| crystal | symmetry | case | observed | functional | computed largest energy gap near the Fermi level [eV] | computed HOMO-LUMO gap [eV] |
|---|---|---|---|---|---|---|
| silicon monophosphide (SiP) | - | neutral vacant phosphorus site (Va_P) in a sheet, 64-atom simulation cell | - | DFT (r2SCAN) | 0.478 | 0.000 |
| triclinic CaGe2O5 | - | - | - | GW (G0W0@r2SCAN) | 5.246 | 5.246 |
| Cd5ZnS2Se4 | P31m | neutral S-on-Cd antisite (next to 1 S and 3 Se), 36-atom cell | - | GW (G0W0@r2SCAN) | 1.067 | 1.067 |
| monoclinic Pb2SeTe | Pm, #6 | - | PbSe0.5Te0.5 (alloy, Fm-3m): band gap = 0.3 eV (300 K, optical gap) | DFT (r2SCAN) | 0.949 | 0.949 |
| rhombohedral lithium hexafluoroplumbate(IV) (Li2PbF6) | R3, #146 | - | - | r2SCAN+rVV10 | 4.481 | 4.116 |
| rhombohedral graphite (carbon) | R-3m, #166 | substitutional selenium impurity (Se_C), substitution level 1/50 | undoped C (diamond, Fd-3m): band gap = 5.4 eV (300 K) | HISS | 0.602 | 0.602 |
| In4GaP5 | I-4 | neutral H interstitial, 30-atom cell | undoped Ga0.2In0.8P (alloy, F-43m): band gap = 1.54 eV (single crystal, 300 K, direct, absorption) | BEEF-vdW | 0.842 | 0.000 |
| rhombohedral Y3Sc4N7 (yttrium scandium nitride) | R-3m, #166 | - | - | DFT (r2SCAN) | 0.336 | 0.336 |